{"compound": "tetragonal Cs3NbO8", "space_group": "I-42m, no. 121", "system": "neutral interstitial fluorine (F_i), 24 atoms per supercell", "method": "GAM", "net spin moment of the cell [μB]": 1, "largest spin moment on one atom [μB]": 0.342}
{"compound": "tetragonal Sc3BC3", "space_group": "P4/mmm, no. 123", "system": "(110) slab, 11.7 Å thick film", "method": "PET-OMat-S (machine-learned potential)", "surface energy [J/m2]": 1.11}
{"compound": "cubic ZnZr", "space_group": "Pm-3m, no. 221", "system": "neutral zirconium vacancy defect (VZr), 32 atoms per supercell", "method": "r2SCAN meta-GGA", "density of states within about 0.4 eV of the Fermi level [states/eV per atom]": 0.573}
{"compound": "tetragonal MoCoNi2", "space_group": "I4/mmm, no. 139", "system": "(100) slab, 3.5 Å thick film", "method": "DFT-LDA", "work function [eV]": 4.94}
{"compound": "tetragonal Sr4Sb2O", "space_group": "I4mm, no. 107", "method": "DFT (PBEsol)", "hole mass (harmonic mean over directions) [m_e]": 0.263, "shear modulus (Hill average) [GPa]": 27.06, "Young's modulus (Hill average) [GPa]": 66.90, "elastic constant C11 [GPa]": 92.92, "elastic constant C12 [GPa]": 21.63}
{"compound": "tetragonal YCo2Si2", "space_group": "I4/mmm, no. 139", "method": "r2SCAN meta-GGA", "lattice constant a [Å]": 3.852, "lattice constant c [Å]": 9.729, "lab value": "a = 3.888, c = 9.734 Å (powder, X-ray diffraction)"}
{"compound": "monoclinic ordered Hf0.5Ti0.5S2", "space_group": "C2/m, no. 12", "system": "2D sheet, 3-layer", "method": "PET-MAD-S 1.6+D3(BJ) (machine-learned potential)", "cleavage energy [J/m2]": 0.43}
{"compound": "tetragonal AgIn5", "space_group": "P4/mmm, no. 123", "system": "(110) slab, 4.6 Å thick film", "method": "DFT-LDA", "density of states within about 0.2 eV of the Fermi level [states/eV per atom]": 0.557}
{"compound": "CaMg3C6", "space_group": "Pm", "method": "DFT (PBEsol)", "formation energy [eV/atom]": 0.12}
{"compound": "CaAu2Zn5", "space_group": "Immm", "method": "SevenNet-l3i5 (machine-learned potential)", "lowest optical phonon at the zone centre (negative if imaginary) [cm⁻¹]": 30.61}
{"compound": "cubic Sc4Ru7Ge6", "space_group": "Im-3m, no. 229", "system": "substitutional arsenic impurity at the germanium site (AsGe), 1-in-12 replacement", "method": "r2SCAN+SOC", "substitution energy [eV]": -0.70}
{"compound": "Hf2PtSe3Te3", "space_group": "Cm", "method": "r2SCAN+D3(BJ)", "volume [Å³/atom]": 26.8}
{"compound": "Sb2TeSe2", "space_group": "C2/m", "method": "rev-vdW-DF2", "transverse speed of sound in a polycrystal [km/s]": 1.900, "elastic Debye temperature [K]": 204.3}
{"compound": "BaCa3Sn2Sb4", "space_group": "C2", "method": "DFT (PBEsol)", "mean distance from Ba to its 8 nearest neighbours [Å]": 3.468, "mean distance from Ca to its 8 nearest neighbours [Å]": 3.358}
{"compound": "V2WMoTe8", "space_group": "P3m1", "system": "Nb substituting for Mo, 1 in 4", "method": "HSE06 hybrid DFT", "remark": "doubtful: the moment doesn't fit the electron count, so bands are partly filled on this k-mesh", "theoretical gap between filled and empty levels [eV]": 0.000, "net spin moment of the cell [μB]": 8.5, "largest spin moment on one atom [μB]": 1.402}
{"compound": "monoclinic Ge2N2O", "space_group": "Cm, no. 8", "system": "substitutional selenium impurity at the germanium site (SeGe), 1-in-12 replacement", "method": "DD-r2SCANH", "theoretical widest gap near the Fermi level [eV]": 4.471, "theoretical gap between filled and empty levels [eV]": 4.471}